Simulation summary

Q: What does r2SCAN give for PtBe in P63/mmc?
A: The volume per atom is 12 Å³/atom.

Q: What does rev-vdW-DF2 give for POI3 in C2/m?
A: The volume per atom is 35 Å³/atom.

Q: What does r2SCAN+U+rVV10 give for monoclinic Rb2CuFeCl6 in C2/m?
A: The volume per atom is 25 Å³/atom.

Q: What does PBE give for Ta5Si2B in Ima2?
A: The volume per atom is 15 Å³/atom.

Task: estimate the PBE result for orthorhombic ZrTaOsIr in Cmcm.
Answer: volume per atom 18 Å³/atom

Task: estimate the r2SCAN result for Li2Ca in P6/mmm.
Answer: volume per atom 30 Å³/atom
When Li2Ca (Fd-3m) is measured, the volume is 28.94 Å³/atom (diffraction).

Q: What does r2SCAN give for Hf5Ir3 in P63/mcm?
A: The volume per atom is 19 Å³/atom.

Task: estimate the r2SCAN+rVV10 result for CuAu-ordered AgInSe2.
Answer: volume per atom 28 Å³/atom
In experiments on AgInSe2 (I-42d), the volume is 27.27 Å³/atom (diffraction).

Q: What does r2SCAN give for orthorhombic Li3CaLa2Tl3 in Amm2?
A: The volume per atom is 27 Å³/atom.

Q: What does r2SCAN+D3 give for monoclinic TaHS2 in Cm?
A: The volume per atom is 15 Å³/atom.

Q: What does r2SCAN give for tetragonal Li2BaSrN2 in P-4m2?
A: The volume per atom is 19 Å³/atom.

Task: estimate the r2SCAN+D4 result for monoclinic (SClF2)(AsF6) in P21.
Answer: volume per atom 15 Å³/atom